At the rVV10 level, α-krypton difluoride (external pressure of 8 GPa) shows a volume of 14.5 Å³ per atom.
At the HSE12 level, MgGaAlSeS₂Te [P1] shows a volume of 25.5 Å³ per atom.
At the r²SCAN level, Ca₂La₄CoNi₃ [Cm] shows a volume of 26.5 Å³ per atom.
At the HSE level, Y₃LuGa₄ [Cm] shows a volume of 23.7 Å³ per atom.
According to r²SCAN, Zr₂MoPd [Fm3̄m] has a volume of 18.3 Å³ per atom.
According to r²SCAN, Sr₂Hf₃O₈ [C2/m] has a volume of 15.2 Å³ per atom.
According to r2SCAN-L, MgLaCu2 [Fm-3m] (+3.6% biaxial strain in the (111) plane) has a volume of 21.1 Å³ per atom.
According to HSE, CuAl2-type Ta₂Ni (under biaxial strain of -1% in the (100) plane) has a volume of 15.3 Å³ per atom. Measurements on unstrained Ta2Ni (I4/mcm) find a volume of 15.69 Å³/atom (diffraction).
At the r²SCAN level, Y2Au2In [Cmmm] shows a volume of 23.6 Å³ per atom.
At the PET-MAD-S 1.6 (machine-learned potential) level, ordered Sn₀.₂₅Ge₀.₇₅C₂ [P3m1] shows a volume of 10.5 Å³ per atom.
According to r²SCAN, SnCdSe₂ [P4̄m2] has a volume of 32.9 Å³ per atom.
At the r2SCAN+D3(BJ)-ATM+SOC level, Ba₂BiSbO₆ [C2/m] (under uniaxial strain of +3% in the [100] direction) shows a volume of 15.8 Å³ per atom. Measurements on unstrained Ba2BiSbO6 (C2/m) find a volume of 15.54 Å³/atom (diffraction).
At the GFN1-xTB (tight binding) level, B4P3Sb [P3m1] (-0.5% uniaxial strain along [1-100]) shows a volume of 13.0 Å³ per atom.
At the GGA-PBEsol level, Ta9Sn2Pb [C2/m] shows a volume of 18.3 Å³ per atom.
According to MACE-MPA-0 (machine-learned potential), CdO [P63mc] has a volume of 17.1 Å³ per atom. Experiment gives CdO (Fm-3m) a volume of 12.94 Å³/atom (diffraction).
According to TM, zinc silicate [I4̄2m] has a volume of 12.3 Å³ per atom. When Zn2SiO4 (R-3) is measured, the volume is 12.42 Å³/atom (diffraction).